DFT results

PBE predicts that SnAgNaBaSe<sub>4</sub> (space group C2) (remark: doubtful) has a mean electronic relative permittivity of 6.819 and a long-wavelength refractive index (mean over directions) of 2.611.
PBE gives Y3GaN4 (space group P3m1) (at 8 GPa) (remark: doubtful) a mean electronic relative permittivity of 7.515 and a long-wavelength refractive index (mean over directions) of 2.741.
PBE predicts that VK<sub>2</sub>AsO<sub>6</sub> (space group Fm-3m) (under an applied pressure of 9 GPa) (remark: doubtful) has a mean electronic relative permittivity of 8.255 and a long-wavelength refractive index (mean over directions) of 2.873.
PBE gives α-cristobalite-like CO<sub>2</sub> a mean electronic relative permittivity of 3.256, a long-wavelength refractive index (mean over directions) of 1.804 and a birefringence (extraordinary less ordinary index) of 0.005. Experimentally, CO2 (cubic) has a refractive index of 1.4 (at 589 nm, solid CO2).
PBEsol gives LiH (space group Fm-3m) a mean electronic relative permittivity of 4.696, a long-wavelength refractive index (mean over directions) of 2.167 and a birefringence (extraordinary less ordinary index) of 0.000. Experiment gives it an electronic permittivity of 3.6 (NaCl type, infrared reflectivity oscillator fit) and a refractive index of 1.9 (prism indices at 436-589 nm extrapolated to infinite wavelength).
PBE+D3(BJ) gives ordered Cd<sub>0.5</sub>Hg<sub>0.5</sub>Br<sub>2</sub> (space group P-4m2) (biaxially strained by +0.75% in the (001) plane) a mean electronic relative permittivity of 4.330.
PBE gives β-Si<sub>3</sub>N<sub>4</sub> (space group P6<sub>3</sub>/m) a mean electronic relative permittivity of 4.250, a long-wavelength refractive index (mean over directions) of 2.062 and a birefringence (extraordinary less ordinary index) of 0.020. In experiments on it, the electronic permittivity is 4 and the refractive index is 2.04 (β, single crystal, at 589 nm, along c, immersion).
PBEsol predicts that HfSiC2 (space group P63mc) (on the lattice of TiSiC2) (remark: doubtful) has a mean electronic relative permittivity of 12.96 and a long-wavelength refractive index (mean over directions) of 3.599.
PBEsol predicts that GaAs (in the unit cell of GaP) has a mean electronic relative permittivity of 11.98, a long-wavelength refractive index (mean over directions) of 3.462 and a birefringence (extraordinary less ordinary index) of 0.000. In the lab, unstrained GaAs (F-43m) shows an electronic permittivity of 10.9 (300 K) and a refractive index of 3.455 (at 1127 nm, 295 K).
PBE gives YSc3GaN5 (space group R3m) (remark: doubtful) a mean electronic relative permittivity of 10.75 and a long-wavelength refractive index (mean over directions) of 3.279.
PBE+D3(BJ) predicts that WMoS2Se2 (space group P-6m2) (+2% uniaxial strain along [1-100], other dimensions held) (remark: doubtful) has a mean electronic relative permittivity of 13.06.
PBEsol predicts that ordered AlAs<sub>0.5</sub>Sb<sub>0.5</sub> (space group P-4m2) (remark: doubtful) has a mean electronic relative permittivity of 11.30 and a long-wavelength refractive index (mean over directions) of 3.362.